At the MS1 level, MnBr2 (C2/m) shows a net spin moment of 0.0 Bohr magnetons per atom.
At the evGW@r2SCAN level, Ba3In2As2P2 (Cm) (+1.5% biaxial strain in the (001) plane) shows a calculated direct band gap of 1.202 eV.
At the r2SCAN level, hexagonal Mo2Ga2C (P63/mmc) shows a heat of formation of -0.2 eV/atom.
At the PET-OMat-S (machine-learned potential) level, Ta3Nb4Ir6 (R-3m) shows a V/N of 17 A^3/atom.
At the LDA level, a two-dimensional structure of As5P (in-plane εxx = εyy = +3%) (remark: doubtful: the gap is so narrow that the bands may be inverted) shows a harmonic average of the effective mass of holes over crystal directions of 0.586 m₀.
According to PET-OMat-S (machine-learned potential), tetragonal MgBeGe2P4 (I-4) (in the unit cell of MgBeSi2P4) has an isotropic shear modulus μ (Hill approximation) of 41.75 GPa, a Young's modulus E in the Hill approximation of 108.4 GPa, an elastic tensor component C11 of 128.1 GPa, an elastic tensor component C12 of 68.98 GPa, an elastic tensor component C13 of 71.52 GPa and an elastic tensor component C33 of 125.7 GPa.
At the HISS level, monoclinic C14H24Si2 (C2/m) (pressurized to 1.5 GPa) (remark: doubtful) shows a CBM effective mass of 1.80 m₀.
At the PBEsol level, tetragonal AgNi6Au (P4/mmm) shows an electronic density of states near the Fermi level (within about 0.2 eV) of 1.557 states/eV per atom, a spin polarization P close to the Fermi level of -73.56 %, a largest local spin magnetic moment μ_spin of 0.512 μB, a magnetocrystalline anisotropy energy (positive for an easy axis) of -0.052 meV/atom, a Ku of -0.692 MJ/m³ and an orbital magnetic moment of the most magnetic element of 0.038 μB.
According to PBEsol+SOC, L12 Fe3Ga (+0.75% strain applied along the [111] axis) has a net spin moment of 1.7 Bohr magnetons per atom.
According to MACE-MPA-0 (machine-learned potential), orthorhombic In4GaB2N7 (Imm2) (remark: without LO-TO splitting) has a maximum zone-center phonon frequency (no LO-TO splitting) of 908 1/cm.
At the r2SCAN+D4 level, triclinic C4H6N4O3S2 (P-1) shows a V/N of 11 A^3/atom. When it is measured, the volume is 10.81 Å³/atom (100 K, diffraction).
According to r2SCAN, C5FeS5 (C2/c) has a CBM effective mass of 3.13 m₀.
At the HSE06 level, cubic Mo2CrMn (Fm-3m) shows a heat of formation of 0.8 eV/atom.
According to r2SCAN+rVV10, orthorhombic TaAu (Cmme) (remark: doubtful: it includes the strain energy of another functional's geometry) has a heat of formation of -0.1 eV/atom.
At the r2SCAN level, cubic MgBe3Te4 (P-43m) shows a bulk modulus of 53 GPa.
According to PBEsol, AlB2-type CrB2 ((0001) plane strained biaxially by +1.5%) has a calculated energy gap of 0.0 eV. Experiment gives unstrained CrB2 (P6/mmm) a band gap of 0 eV (a metal, no gap).
At the HSEsol level, Sn2MnTe2F2 (P-4m2) shows a net spin moment of 0.0 Bohr magnetons per atom.
According to rev-vdW-DF2, monoclinic Li4Sn2S5O (Cm) has a calculated direct band gap of 0.887 eV.
At the PBEsol level, orthorhombic AgTeS2 (Pmn21) ((010) plane strained biaxially by -1%) shows a V/N of 23 A^3/atom.
According to PET-OMat-S (machine-learned potential), Co5Ni7 (C2/m) has an isotropic shear modulus μ (Hill approximation) of 98.07 GPa, a Young's modulus E in the Hill approximation of 249.8 GPa, a ν_VRH of 0.274, a polycrystalline P-wave velocity of 5.892 km s⁻¹, a S-wave velocity of the polycrystalline material of 3.289 km s⁻¹ and a Debye temperature ΘD from the average sound velocity of 493.7 K.
At the PBEsol level, CoPdSn2 (P-3m1) shows an electronic density of states near the Fermi level (within about 0.2 eV) of 0.569 states/eV per atom and an average vF of 6.242 10⁵ m/s.
According to r2SCAN, orthorhombic Sc4P2SbAsO16 (Immm) (-2.4% strain applied along the [010] axis) has a unit-cell parameter a of 6.358 Å, a unit-cell parameter b of 6.517 Å, a c lattice constant of 11.77 Å, a ρ of 4.728 g/cm³, a mean NN distance of 1.807 Å and a shortest Sb–neighbor distance in the first coordination shell of 1.891 Å.
At the LDA level, 4Hb-TaS2 (+3% strain applied along the [1-100] axis) shows an electronic density of states near the Fermi level (within about 0.4 eV) of 0.521 states/eV per atom, a strain energy Es of 8.851 meV/atom and an axial stress under uniaxial loading (tensile positive) of 5.321 GPa.
At the PBEsol+DMFT level, rhombohedral KCrSe2 (R-3m) shows a largest paramagnetic-state d-shell local moment at long times of 3.216 μB and a largest instantaneous d-shell moment m_inst of 3.415 μB.